Compound & Space group & Case & Method & Remark & Result & experimental value \\
\hline
GdYN2 & P-6m2 & - & PET-OMat-S (machine-learned potential) & - & bulk modulus 124 GPa & - \\
BiTeI (bismuth telluroiodide) & P2₁/c, no. 14 & in the AuTeI lattice & PBE0@PBE & - & computed band gap 1.11 eV & unstrained BiTeI (trigonal polar layered, P3m1): band gap = 0.36 eV (optical spectroscopy) \\
Li₂AgAl & F4̄3m, no. 216 & - & PET-MAD-S 1.6 (machine-learned potential) & - & bulk modulus 47 GPa & - \\
Bi₂SbSe₃ & P3m1, no. 156 & - & LDA & - & bulk modulus 48 GPa & - \\
GeSi₃ & R3m, no. 160 & at p = 2 GPa & LDA & - & lowest optical phonon at the zone centre (negative if imaginary) 91.41 cm⁻¹ & - \\
Mg2PBr & P3m1 & - & LDA & - & electron effective mass 0.19 electron masses & - \\
MgZnSbI & P3m1, no. 156 & in the MgZnAsI lattice & SevenNet-0 (machine-learned potential) & - & elastic constant C11 40.20 GPa; elastic constant C12 41.42 GPa; elastic constant C13 35.86 GPa; elastic constant C33 51.26 GPa; elastic constant C44 -5.54 GPa & - \\
LaCo₂GeSi & I4mm, no. 107 & - & SCAN & doubtful: it includes the strain energy of another functional's geometry & formation energy -0.63 eV per atom & - \\
TiReS₄ & P6̄m2, no. 187 & - & r2SCAN & - & density of states within about 0.2 eV of the Fermi level 0.485 states/eV per atom; spin polarisation near the Fermi level 63.32 %; largest spin moment on one atom 0.413 μB & - \\
Ca₂NH (calcium nitride hydride) & P3̄m1, no. 164 & - & PBEsol & - & lowest optical phonon at the zone centre (negative if imaginary) 182.0 cm⁻¹; mean electronic relative permittivity 5.601 & - \\
Ga₂B₂N₃P & Pmm2, no. 25 & at p = 4 GPa & vdW-DF-cx & - & density of states within about 0.2 eV of the Fermi level 0.187 states/eV per atom & - \\
ScInZr₂N₄ & Cmmm, no. 65 & - & WC & doubtful: it includes the strain energy of another functional's geometry & formation energy -1.38 eV per atom & - \\
PtPdTe4 & C2/m & +1.6% biaxial strain in the (001) plane & PET-MAD-S 1.6 (machine-learned potential) & - & volume 26.3 Å³ per atom & - \\
Pb₂SnNbO₆ & P4/mmm, no. 123 & - & PBEsol & - & formation energy -1.71 eV per atom & - \\
fluorite calcium fluoride & - & shear strain of +6.75% between the [001] and [110] directions & PBEsol & doubtful & hole mass (harmonic mean over directions) 1.918 m_e & - \\
ZrSSe & P3m1 & -1.2% uniaxial strain along [11-20] & optB88-vdW & - & lowest optical phonon at the zone centre (negative if imaginary) 109.5 cm⁻¹ & - \\
V₅B₂Si T2 phase & - & uniaxial [001] strain of -2% & PBEsol & - & computed band gap 0.00 eV & - \\
Au₂Cl₃ & R3̄c, no. 167 & - & LDA & - & volume 21.4 Å³ per atom & - \\
La₂Ni₂Ga₃Al & Amm2, no. 38 & +3% biaxial strain parallel to (010), zero out-of-plane strain & PBE & - & density of states within about 0.2 eV of the Fermi level 0.746 states/eV per atom; energy relative to the unstrained cell 21.39 meV/atom; mean in-plane stress, positive in tension 5.196 GPa & - \\
FeGa₄ & Im3̄m, no. 229 & - & PBE & doubtful & density 6.463 g/cm³; mean distance to the nearest neighbour 2.408 Å; lattice constant a 5.561 Å; mean distance from the Fe site to its 8 nearest neighbours 2.408 Å & - \\
PbZrO₃ (PZO) & Amm2, no. 38 & at p = 3 GPa & HSE06 & - & computed smallest direct gap 3.945 eV & - \\
ScCo₄Si₂ & P4₂/mnm, no. 136 & - & PBE & - & volume 12.5 Å³ per atom & - \\
Ag (silver) & - & uniaxial [001] strain of -2% & revPBE+D3(BJ) & - & density of states within about 0.2 eV of the Fermi level 0.257 states/eV per atom; mean Fermi velocity 14.50 10⁵ m/s; energy relative to the unstrained cell 0.687 meV/atom; uniaxial stress, positive in tension -1.058 GPa & - \\
BaMg₂P₂ & P3̄m1, no. 164 & +1.5% biaxial strain parallel to (0001) & PBEsol & - & computed smallest direct gap 1.762 eV & - \\